First-principles data

Crystal  Symmetry  System  Method  Remark  Result  measured
corundum-type gallium oxide  -  biaxial ε∥ = -1%, (0001) plane  DFT-PBE  -  electron band mass 0.22 m_0  Ga2O3 (alpha (corundum, rhombohedral), R-3c): electron mass = 0.297 m_e (film, in the basal plane, infrared ellipsometry)
cubic Na3 Sb1 Te4  Pm-3m, cubic  in the Ag3SbTe4 lattice  rSCAN  doubtful  density of electronic states g(E) within roughly 0.2 eV on either side of the Fermi level 0.656 states/eV per atom  -
hexagonal Ag1 Li1 Sn1  P63/mmc, hexagonal  -  DFT-PBE  -  density 6.394 g/cc; average distance from each atom to its closest neighbor 2.861 angstrom; lattice parameter a 4.796 angstrom; lattice parameter c 6.090 angstrom; average distance from the Ag site to its 3 nearest neighbors 2.769 angstrom  -
orthorhombic O12 Re3 W1  Pmm2, orthorhombic  +1.6% strain along [100], no Poisson relaxation  rVV10  -  σ_uniaxial (tensile > 0) 4.146 GPa  -
TaSSe  C2  -  MACE-MPA-0 (machine-learned potential)  doubtful: it includes the strain energy of another functional's geometry  relative energy E_rel (reference: R3m ordering) -3.679 meV atom⁻¹  -
rhombohedral Fe1 Ni1 O6 Ti2  R3, rhombohedral  -  DFT-PBE  -  calculated bandgap energy 0.0 eV  -
monoclinic Al1 In1 N3 Sc1  Cm, monoclinic  -  PET-MAD-S 1.6+D3(BJ) (machine-learned potential)  -  heat of formation -1.2 eV/atom  -
orthorhombic Ge1 N2 Sn1  Ima2, orthorhombic  +3% biaxial strain in (010), no Poisson relaxation  DFT-PBEsol  -  hole effective mass mh* harmonically averaged over directions 0.713 m_0  -